According to WC, Li$_{4}$Zn$_{3}$ [P6/mmm] (remark: without LO-TO splitting) has an ω$_{max}$(Γ) of 531 cm^-1.

At the r2SCAN-L level, SrRuO$_{3}$ (SRO) [I4/mcm] shows a computed energy gap of 0.0 eV. Measurements on SrRuO3 (phase not stated) find a band gap of 0 eV (metallic, no gap).

At the HSE06+D3 level, CdClI [P2$_{1}$/m] (+2.4% uniaxial strain along [001]) (remark: doubtful) shows a hole conductivity effective mass (directional harmonic mean) of 0.698 m_0.

At the r²SCAN level, Cu$_{2}$GeSeTe$_{2}$ [Cmc2$_{1}$] (remark: doubtful: the gap is so narrow that the bands may be crossed or inverted) shows a computed direct gap E$_{g}$,dir of 0.216 eV.

At the PBEsol level, In$_{2}$SiO$_{5}$ [Pnma] (on the lattice of Y2SiO5) (remark: doubtful) shows a hole conductivity effective mass (directional harmonic mean) of 3.871 m_0.

According to PET-MAD-S 1.6 (machine-learned potential), K$_{2}$HgF$_{6}$ [Fm$\bar{3}$m] has an average volume per atom of 16 Å3/atom.

According to PET-OMAD-S (machine-learned potential), Cu$_{8}$Si [I4/mmm] (remark: without LO-TO splitting) has an ω$_{max}$(Γ) of 269 cm^-1.

At the PBEsol level, AlB$_{6}$N$_{7}$ [R3] shows an average volume per atom of 9 Å3/atom.

At the r2SCAN+rVV10 level, Ag$_{5}$Mn$_{2}$Sb [I4mm] shows a computed energy gap of 0.0 eV.

At the PBEsol+SOC level, InRhCo$_{2}$C [P4/mmm] shows a DOS within ~0.2 eV of E$_{F}$ of 0.507 states/eV per atom.

According to PBEsol, BaCu$_{4}$Se$_{3}$ [Cmcm] (+3% biaxial strain in the (100) plane) has an average volume per atom of 20 Å3/atom.

At the PBEsol level, BaBi2Al2O7 [R32] (-3% uniaxial strain along [0001]) shows an average volume per atom of 17 Å3/atom.

At the PBEsol level, Sr$_{2}$CuO$_{2}$I [R$\bar{3}$m] shows a computed energy gap of 2.4 eV.

At the HSE06 level, ordered Ta$_{0.5}$Nb$_{0.5}$Al$_{3}$ [Amm2] shows a DOS within ~0.4 eV of E$_{F}$ of 0.115 states/eV per atom.

At the SevenNet-0 (machine-learned potential) level, orthorhombic calcium hydride shows a ΔE relative to the rutile structure of -121.6 meV atom⁻¹.

According to rev-vdW-DF2, VTe$_{2}$ (vanadium ditelluride) [P6$_{3}$mc] has an average volume per atom of 25 Å3/atom. Experimentally, VTe2 (C2/m) has a volume of 24.47 Å³/atom (diffraction).